- Ti₃TeO₈ (P1): r²SCAN ΔEf -2.6 eV/atom
- CaAuSi (Pnma): r²SCAN ΔEf -0.7 eV/atom
- LaAgZnAl₂ (I4̄m2): r²SCAN ΔEf -0.4 eV/atom
- Sc6Sn5 (Ibam): r²SCAN ΔEf -0.7 eV/atom
- Rb₂V₃Cl₈ (C2/m): r²SCAN+U+rVV10 ΔEf -1.8 eV/atom
- nitrate of potash (KNO₃) (R3m): r²SCAN ΔEf -1.1 eV/atom; vs experimental value: KNO3 (Pnma): formation enthalpy = -494.5 kJ/mol, or -1.025 eV/atom (298.15 K, National Bureau of Standards evaluation of thermochemical measurements)
- Fe₅Pd₆Pt (Immm): r²SCAN ΔEf -0.2 eV/atom
- YRu₂As₂ (I4/mmm): r²SCAN ΔEf -0.8 eV/atom